DFT results

| Crystal | Symmetry | Case | Functional | Remark | Result | measured |
|---|---|---|---|---|---|---|
| AgCu3Ni2Sn2 intermetallic | Pm | under biaxial strain of +2% in the (001) plane | GGA-PBEsol | - | density of states within about 0.2 eV of the Fermi level 0.451 states/eV per atom; energy relative to the unstrained cell 7.064 meV/atom; mean in-plane stress, positive in tension 3.919 GPa | - |
| greenockite (cadmium monosulfide) | - | -0.8% [11-20] uniaxial strain | GGA-PBEsol | without LO-TO splitting | highest zone-center phonon 297 cm⁻¹ | CdS (F-43m): highest zone-centre phonon 246 cm⁻¹ (film, 4.1 nm, 100 K, in situ resonant Raman) |
| ordered In0.25Ga0.5Al0.25Sb | Cm | - | GGA-PBEsol | - | volume 30.2 Å³ per atom | - |
| lead cadmium selenide (PbCd4Se5) | Imm2 | (010) in-plane biaxial strain of +1.5%, no out-of-plane cell relaxation | PET-OMAD-S (machine-learned potential) | - | energy relative to the unstrained cell 3.882 meV/atom; mean in-plane stress, positive in tension 1.347 GPa | - |